1. zinc-blende InP (F$\bar{4}$3m, no. 216): DFT (PBEsol) cell length a 5.879 Å, mass density 4.766 g/cc, mean nearest-neighbor separation 2.546 Å, shortest P–neighbor distance in the first coordination shell 2.546 Å, distance from P to its farthest first-shell neighbor 2.546 Å [lab value: a = 5.86 Å (zinc blende, powder XRD), density 4.787 g/cm³ (300 K)]
2. hexagonal diamond Si (P63/mmc): r2SCAN meta-GGA cell length a 3.829 Å, unit-cell parameter c 6.336 Å, mass density 2.318 g/cc, mean nearest-neighbor separation 2.351 Å, shortest interatomic distance involving Si 2.351 Å [lab value: a = 3.8, c = 6.28 Å (Si(IV), hexagonal hP4, 293 K, metastable phase); Si (cubic, Fd-3m): density 2.33 g/cm³ (298 K)]
3. bcc Rb: DFT (PBEsol) cell length a 5.573 Å, mass density 1.640 g/cc, mean nearest-neighbor separation 4.826 Å, shortest interatomic distance involving Rb 4.826 Å [lab value: a = 5.705 Å (bcc, 293 K), density 1.53 g/cm³ (cubic)]
4. ordered Si$_{0.5}$Ge$_{0.5}$ (P$\bar{6}$m2, no. 187), +1.2% (0001) biaxial strain: r2SCAN meta-GGA cell length a 3.952 Å, unit-cell parameter c 6.434 Å, mass density 3.843 g/cc, mean nearest-neighbor separation 2.392 Å, shortest Ge–neighbor distance in the first coordination shell 2.417 Å, distance from Ge to its farthest first-shell neighbor 2.472 Å